Computed values

vdW-DF2 run on monoclinic MgB₂O₄ in C2/c, no. 15 finished: electron band mass = 0.57 m_0
hybrid DFT (HSE06) run on rhombohedral Cd₂HgBeS₄ in R3m, no. 160 (remark: doubtful: it includes the strain energy of another functional's geometry) finished: enthalpy of formation = -0.63 eV/atom
AK13 run on monoclinic ordered GaP₀.₆As₀.₄ in Cm, no. 8 finished: theoretical lowest direct band-gap energy E_dir = 2.232 eV; vs lab value: GaP0.6As0.4 (alloy, F-43m): smallest direct gap 2.16 eV (polycrystal, 1e+17 carriers per cm³, 300 K, electroreflectance)
DFT (LDA) run on GeSi3 in Pmma, -1% uniaxial strain along [100] finished: ΔE vs. the undeformed cell = 1.020 meV per atom, applied uniaxial stress (σ > 0 for tension) = -1.598 GPa
vdW-DF2 run on rhombohedral Ti₂GeC in R3m, no. 160 finished: volume = 14.4 A^3/atom
HSE12 run on YRhNi2 in C2/m (remark: doubtful: it relaxed to a cell whose proportions differ from the given one's by over 8%) finished: theoretical band gap = 0.00 eV
DFT (PBEsol) run on rhombohedral BeCd₂ZnS₄ in R3m, no. 160 finished: low-frequency dielectric constant = 9.7
MACE-MPA-0 (machine-learned potential) run on hexagonal Mg₃IrGa₃Ge₂ in P6̄2m, no. 189 finished: G_Hill = 23.03 GPa, aggregate Young's modulus Y (VRH) = 62.17 GPa, C11 = 91.92 GPa, C12 = 52.58 GPa, C13 = 59.36 GPa, C33 = 95.00 GPa
PET-OMAD-S+D3(BJ) (machine-learned potential) run on tetragonal AuCuAl₂Te₄ in I4̄2m, no. 121 finished: enthalpy of formation = -0.13 eV/atom
DFT (r2SCAN) run on rhombohedral Sc₂SbTe in R3̄m, no. 166 finished: enthalpy of formation = -1.25 eV/atom
DFT (r2SCAN) run on shirokshinite (KNaMg₂Si₄O₁₀F₂), under uniaxial strain of -4.5% in the [100] direction finished: cell length a = 5.054 Å, lattice parameter b = 9.217 Å, lattice parameter c = 10.25 Å, density = 2.966 g/cm3, mean nearest-neighbor separation = 1.780 Å, minimum first-shell distance around Si = 1.584 Å
DFT (PBEsol) run on tetragonal Hg₄LaCd in P4/mmm, no. 123 finished: C33 = 94.56 GPa, C44 = 14.98 GPa, isotropic Poisson ratio (VRH) = 0.433
AM05 run on tetragonal MgY₂Cu in P4mm, no. 99, with the lattice vectors of MgY₂Ag finished: magnetization M = 0.01 μB/atom
DFT (r2SCAN) run on tetragonal Sc₃In₂Ga in P4/mmm, no. 123 finished: DOS near EF (about ±0.4 eV) = 0.769 states/eV per atom
r2SCAN+SOC run on tetragonal BaAu₂Sn₂ in I4/mmm, no. 139 finished: volume = 26.3 A^3/atom; vs lab value: BaAu2Sn2 (P4/nmm): volume 25.76 Å³/atom (273 K, diffraction)
GFN1-xTB (tight binding) run on trigonal Sn₂Ge₇Si₃ in P3m1, no. 156, +1.5% [11̄00]/[112̄0] shear strain finished: softest optical mode frequency at q = 0 (negative if unstable) = 21.31 1/cm
DFT (r2SCAN) run on AlB2As2Sb in P3m1 finished: ω_max(Γ) of the simulation cell = 625.7 1/cm
DFT (LDA) run on triclinic BiSb₃P₄Te₄ in P1, no. 1 finished: volume = 28.5 A^3/atom
r2SCAN+SOC run on tetragonal RbF₂ in I4/mmm, no. 139, with the lattice vectors of CsF₂ finished: theoretical band gap = 0.00 eV
HSEsol run on MgBeSi2As4 in I-4 finished: theoretical band gap = 1.73 eV
hybrid DFT (HSE06) run on rhombohedral Zr₃Mo₃N₄ in R32, no. 155 finished: softest optical mode frequency at q = 0 (negative if unstable) = 152.8 1/cm
DFT (PBEsol) run on orthorhombic Y₃Au₃Ag₃Al₂Ga in Imm2, no. 44, uniaxially strained by +3.6% along [001], zero transverse strain (remark: without LO-TO splitting) finished: maximum zone-center phonon frequency (no LO-TO splitting) = 202 1/cm
rev-vdW-DF2 run on WMoSiGe3 in Cm (remark: doubtful: it includes the strain energy of another functional's geometry) finished: enthalpy of formation = -0.12 eV/atom
DFT (PBEsol) run on TiWNiAl in F-43m (remark: without LO-TO splitting) finished: maximum zone-center phonon frequency (no LO-TO splitting) = 317 1/cm
PET-MAD-S 1.6 (machine-learned potential) run on Nb2TiMo in C2/m finished: enthalpy of formation = -0.03 eV/atom
hybrid DFT (HSE06) run on Nb3Ni2 in I4/mmm finished: volume = 14.7 A^3/atom
DFT (r2SCAN) run on tetragonal SrRuO₃ in I4/mcm, no. 140, under uniaxial strain of +1% in the [001] direction (remark: without LO-TO splitting) finished: maximum zone-center phonon frequency (no LO-TO splitting) = 657 1/cm
DFT (LDA) run on hexagonal Mg₅In in P6̄2m, no. 189 finished: volume = 21.5 A^3/atom
DFT (PBEsol) run on KGa2F7 in Cmmm (remark: without LO-TO splitting) finished: maximum zone-center phonon frequency (no LO-TO splitting) = 553 1/cm
PET-OMAD-S (machine-learned potential) run on cubic Mg₂PtAg in Fm3̄m, no. 225 finished: bulk modulus K = 93 GPa
TM run on NaGaSe2 in I4/mcm finished: harmonic mean of the directional hole effective masses = 0.620 m_0
DFT (PBEsol) run on Ta2Si3C4Ge in I-4m2, -4.5% biaxial strain in the (110) plane (remark: without LO-TO splitting) finished: maximum zone-center phonon frequency (no LO-TO splitting) = 793 1/cm